Computed values

Formula & Symmetry & System & expt. & Method & Remark & Result \\
\hline
ZrTi$_2$O & Cmmm & - & - & GGA-PBE & - & mean density of states in a window of roughly ±0.2 eV centred on E$_F$ 0.651 states/eV per atom; avg. Fermi velocity v$_F$ 2.862 10⁵ m/s \\
ZnAl$_2$S$_4$ (zinc thioaluminate) & I$\bar{4}$ & $\mathrm{Ge_{Al}}$ center (site 1 of 2), 25% Ge & undoped ZnAl2S4 (Fd-3m): band gap 3.5 eV (single crystal, 300 K, optical absorption edge) & r2SCAN+D3(BJ) & - & calculated largest gap near E$_F$ 1.778 eV; calculated electronic gap between occupied and empty levels 0.000 eV \\
ordered SnS$_{0.5}$Se$_{0.5}$ & Pmn2$_1$ & - & - & SevenNet-0 (machine-learned potential) & - & volume per atom 27.0 Å3/atom \\
AlB$_3$N$_4$ & P$\bar{4}$m2 & - & - & DFT-LDA & - & calculated largest gap near E$_F$ 3.240 eV; calculated electronic gap between occupied and empty levels 3.240 eV \\
ordered Sr$_{0.5}$Ca$_{0.5}$Mg$_2$ & P6$_3$mc & - & - & MACE-MPA-0 (machine-learned potential) & - & volume per atom 29.8 Å3/atom \\
YNbO$_4$ (yttrium niobate) & P2/c & $\mathrm{Zr_{Y}}$ center, 1 in 4 & - & r2SCAN meta-GGA & doubtful: differences from other cells or methods may come from unequal k-meshes, smearings or other settings & maximum site-projected spin moment 0.397 Bohr magnetons \\
SnGeSTe & R3m & (11$\bar{2}$0)-oriented surface, 6.2 Å film & - & HSE06@PBE & - & ionization energy 4.69 eV \\
Al$_3$PAs$_2$ & C222 & $\mathrm{Al_{As}}^{0}$ center (site 1 of 3), 24-atom cell, from the pure elements & - & DFT-LDA & doubtful: it includes the strain energy of another functional's geometry & defect formation energy 3.41 eV \\
GeSn$_2$SiO$_8$ & P3 & - & - & GGA-PBE & - & volume per atom 20.5 Å3/atom \\
sudburyite (PdSb) & P63/mmc & Bi substituting for Sb, 1 in 16 & - & GGA-PBEsol & - & cell parameter a 4.095 Å; cell length c 5.581 Å; avg. dopant–NN distance (6 neighbors) 2.836 Å; atomic volume change ΔΩ/Ω$_0$ 0.600 % \\
ordered Si$_{0.75}$Ge$_{0.25}$O$_2$ & P3 & - & - & AM05 & doubtful: it includes the strain energy of another functional's geometry & enthalpy of mixing ΔH$_{mix}$ from the P6322 end members SiO$_2$ and GeO$_2$ 5.861 meV/atom \\
MgAu$_2$Al & P6$_3$/mmc & (10$\bar{1}$0)-oriented surface, 3.8 Å film & - & MACE-MPA-0 (machine-learned potential) & - & surface energy γ 1.10 J/m² \\
Bi$_5$SbTe$_9$ & Cm & - & - & HSE06@PBE & - & calculated E$_g$^dir 0.494 eV \\
HfMo & Cmmm & - & - & GGA-PBE & - & cell parameter a 3.356 Å; b-axis length 4.905 Å; cell length c 4.462 Å; mass density 12.41 g/cm^3; mean nearest-neighbor separation 2.792 Å; smallest interatomic separation 2.792 Å \\
theta-aluminium oxide & - & (100)-oriented surface, 17.4 Å film & Al2O3 (phase not stated): electron affinity 1.35 eV & DFT-LDA & - & conduction band minimum below the vacuum level 3.14 eV \\
wurtzite cadmium selenide & - & (10$\bar{1}$0)-oriented surface, 3.8 Å film & - & DFT-LDA & doubtful: it includes the strain energy of another functional's geometry & surface energy γ 0.42 J/m² \\
AlTaO4 & I41md & Sn substituting for Al, 1 in 6 & - & revPBE & doubtful: it includes the strain energy of another functional's geometry & substitution energy 5.51 eV \\
orthorhombic barium cerate & Pnma & (001)-oriented surface, 12.4 Å film & - & GGA-PBEsol & - & surface energy γ 0.87 J/m² \\
NaCuO & I4/mmm & $\mathrm{Co_{Cu}}$ center, 1 in 12 & - & GGA-PBEsol & - & cell parameter a 8.730 Å; cell length c 4.706 Å; avg. dopant–NN distance (2 neighbors) 1.768 Å; atomic volume change ΔΩ/Ω$_0$ -0.149 % \\
Y2C & - & (11-20) film, about 7 Å thick, with Ti for the outermost Y & - & HSE06 hybrid DFT & - & maximum site-projected spin moment 0.830 Bohr magnetons \\
Al4P3As & Pm & neutral Al vacancy (site 8 of 8), 32-atom cell, from the pure elements & - & GGA-PBEsol & - & defect formation energy 4.84 eV \\
NbVAsP & Imm2 & (100)-oriented surface, 10.0 Å film & - & GGA-PBE & - & mean nearest-neighbor separation 2.440 Å; film thickness measured between the outermost atomic centers 8.756 Å; smallest interatomic separation 2.340 Å \\
CoCuGe$_2$ & Pmn2$_1$ & (100)-oriented surface, 7.0 Å film & - & r2SCAN meta-GGA & - & mean density of states in a window of roughly ±0.2 eV centred on E$_F$ 0.621 states/eV per atom \\
FeMoSi$_2$ & P2$_1$ & (100)-oriented surface, 9.3 Å film & - & GGA-PBEsol & - & surface energy γ 2.98 J/m² \\